DFT results

Crystal & Space group & System & Method & Remark & Result & expt. \\
\hline
SrNi$_{2}$F$_{6}$(11$\bar{2}$0) surface & P$\bar{3}$1m, trigonal & 10.4-Å-thick slab & r2SCAN+rVV10 & doubtful: it includes the strain energy of another functional's geometry & E$_{surf}$ 0.85 J m-2 & - \\
Co$_{2}$Cu$_{3}$Al$_{2}$ & R3m, rhombohedral & - & DFT-r2SCAN & - & net magnetization 0.47 Bohr magnetons per atom & - \\
Ca$_{6}$SnO$_{8}$ & Fm$\bar{3}$m, cubic & S$_{\mathrm{O}}$ defect (6-fold site), 1 of 16 replaced & DFT-HSE06 & - & calculated widest DOS gap near the Fermi level E$_{F}$ 4.395 eV; calculated E$_{LUMO}$ − E$_{HOMO}$ 4.395 eV & - \\
Cd$_{6}$S$_{2}$SeTe$_{3}$ & Cm, monoclinic & Cu$_{\mathrm{i}}^{0}$ defect, 36-atom cell, μ$_{i}$ = μ$_{i}$(pure element) & DFT (LDA) & doubtful: it includes the strain energy of another functional's geometry & formation energy E$_{f}$ 1.67 eV & - \\
La$_{2}$ZnAs$_{4}$ & P$\bar{4}$m2, tetragonal & - & vdW-DF & - & electronic density of states near the Fermi level (within about 0.4 eV) 0.269 states/eV per atom & - \\
3R-LaCuO$_{2}$ & - & Nb$_{\mathrm{La}}$ defect, 1 of 8 replaced & r2SCAN+D3(BJ) & doubtful: the moment doesn't fit the electron count, so bands are partly filled on this k-mesh & total spin moment m$_{s}$ of the cell 0.938 Bohr magnetons; largest on-site spin moment 0.646 Bohr magnetons & - \\
TaW$_{3}$S$_{8}$ & Imm2, orthorhombic & Cl$_{\mathrm{S}}$ defect (site 4 of 4), 1 of 16 replaced & GFN1-xTB (tight binding) & - & electronic density of states near the Fermi level (within about 0.4 eV) 0.284 states/eV per atom & - \\
stannite Cu2CdGeSe4 & I-42m & As substituting for Se, 1 in 16 & MACE-MPA-0+D3(BJ) (machine-learned potential) & - & substitution energy 0.96 eV & - \\
Ca$_{2}$Pd$_{3}$Si & R$\bar{3}$m, rhombohedral & - & DFT-r2SCAN & - & formation enthalpy -0.83 eV/atom & - \\
NbRu$_{3}$Si$_{2}$ & P4/mmm, tetragonal & Vac$_{\mathrm{Ru}}^{0}$ defect (14-fold site), 24-atom cell, μ$_{i}$ = μ$_{i}$(pure element) & DFT-HSE06 & doubtful: it includes the strain energy of another functional's geometry & formation energy E$_{f}$ 2.34 eV & - \\
MnFe3Ni & R3m & (11-20) surface, 4.8 Å film & HSE12s & - & calculated band gap 0.00 eV & - \\
CaSc$_{4}$Ni$_{5}$(110) surface & P4/mmm, tetragonal & 6.7-Å-thick slab & DFT-r2SCAN & - & E$_{vac}$ − E$_{F}$ 3.41 eV & - \\
TiTa2Ru4Al & P4/mmm & (110) surface, 6.6 Å film & DFT-PBEsol & - & electronic density of states near the Fermi level (within about 0.2 eV) 0.707 states/eV per atom & - \\
ZrGe$_{2}$N$_{4}$ & R3m, rhombohedral & Al$_{\mathrm{Ge}}$ defect (3-fold site), 1 of 8 replaced & DFT-r2SCAN & - & cell parameter a 6.045 Å; unit-cell edge length c 15.04 Å; average nearest-neighbor distance at the 3-coordinate dopant site 1.900 Å; relative variation of the volume per atom -0.505 % & - \\
Sc$_{5}$PdNi$_{4}$(110) surface & P4/mmm, tetragonal & 8.9-Å-thick slab & DFT-HSE06 & - & E$_{vac}$ − E$_{F}$ 3.48 eV & - \\
La$_{5}$NiTe$_{2}$(100) surface & Pbam, orthorhombic & 8.1-Å-thick slab & DFT-PBEsol & - & E$_{surf}$ 0.76 J m-2 & - \\
Al$_{2}$PSb(11$\bar{2}$0) surface & R3m, rhombohedral & 8.2-Å-thick slab & HSEsol & - & calculated minimum vertical band gap 1.730 eV & - \\
InBiTe$_{2}$(11$\bar{2}$0) surface & R3m, rhombohedral & 8.8-Å-thick slab & HISS & - & calculated minimum vertical band gap 1.395 eV & - \\
Mg2CdY3Au2Ag & Amm2 & - & HSEsol+SOC & - & electronic density of states near the Fermi level (within about 0.4 eV) 0.569 states/eV per atom; mixing energy relative to Mg$_{3}$Y$_{3}$Au$_{2}$Ag and Cd$_{3}$Y$_{3}$Au$_{2}$Ag in the P$\bar{6}$2m structure -8.526 meV per atom & - \\
BiSbSeTe$_{2}$ & R$\bar{3}$m, rhombohedral & ultrathin sheet, layer count 1 & PBEsol+D3 & doubtful & EA 4.49 eV & - \\
MgLa$_{2}$Al(110) surface & Fm$\bar{3}$m, cubic & 13.5-Å-thick slab & rMGGAC & - & electronic density of states near the Fermi level (within about 0.2 eV) 0.786 states/eV per atom & - \\
RuCo$_{3}$Ge$_{3}$Si & R3, rhombohedral & Vac$_{\mathrm{Ge}}^{0}$ defect, 32-atom cell, μ$_{i}$ = μ$_{i}$(pure element) & PET-OMat-S (machine-learned potential) & - & formation energy E$_{f}$ 1.65 eV & - \\
KTlO$_{2}$(11$\bar{2}$0) surface & R$\bar{3}$m, rhombohedral & 6.9-Å-thick slab & DFT-PBEsol & - & ionization potential 4.77 eV & - \\
Ga$_{6}$TeSe$_{2}$S$_{3}$ & P3m1, trigonal & Si$_{\mathrm{Ga}}$ defect (site 5 of 6), with 5.56% silicon & r2SCAN0 & - & calculated widest DOS gap near the Fermi level E$_{F}$ 1.655 eV; calculated E$_{LUMO}$ − E$_{HOMO}$ 0.000 eV & - \\
BaAg2GeS4 & I222 & (001) surface, 11.9 Å film & HSE12 & - & ionization potential 5.88 eV & - \\
MgPd$_{3}$Cu$_{2}$ & - & (10$\bar{1}$0) thin film, thickness ≈ 7 Å, indexed as {211} in the underlying cubic cell, Au substituted for the outermost Cu & mBEEF & - & E$_{vac}$ − E$_{F}$ 5.01 eV & - \\
Ru$_{4}$Rh$_{3}$(0001) surface & P6$_{3}$/m, hexagonal & 6.4-Å-thick slab & DFT-PBEsol & - & E$_{surf}$ 2.81 J m-2 & - \\
TiAl3N4 & I4/mmm & (100) surface, 6.2 Å film & DFT-PBEsol & - & E$_{vac}$ − E$_{F}$ 2.29 eV & - \\
RhPdZnGa & - & (110) film, about 8 Å thick, with Cd for the outermost Ga & rev-vdW-DF2 & - & calculated band gap 0.00 eV & - \\
Pb$_{2}$SnSTe$_{2}$(11$\bar{2}$0) surface & P3m1, trigonal & 6.6-Å-thick slab & DFT-HSE06 & - & mean distance to the closest neighbouring atom 2.791 Å; geometric slab thickness excluding atomic radii 4.658 Å; closest atom–atom distance 2.404 Å & - \\
In2Ga2S3Te & Pm & Mg substituting for In (6-fold site), 1 in 8 & DFT-r2SCAN & - & cell parameter a 4.948 Å; unit-cell parameter b 3.804 Å; unit-cell edge length c 10.49 Å; average nearest-neighbor distance at the 6-coordinate dopant site 2.910 Å; relative variation of the volume per atom -1.979 % & - \\
InGa$_{3}$N$_{4}$ & P$\bar{4}$m2, tetragonal & Ga$_{\mathrm{In}}^{0}$ defect, 32-atom host supercell & M06-SX & - & calculated widest DOS gap near the Fermi level E$_{F}$ 2.472 eV; calculated E$_{LUMO}$ − E$_{HOMO}$ 2.472 eV & In0.25Ga0.75N (alloy, wurtzite, P63mc): band gap 2.71 eV (film, spectroscopic ellipsometry) \\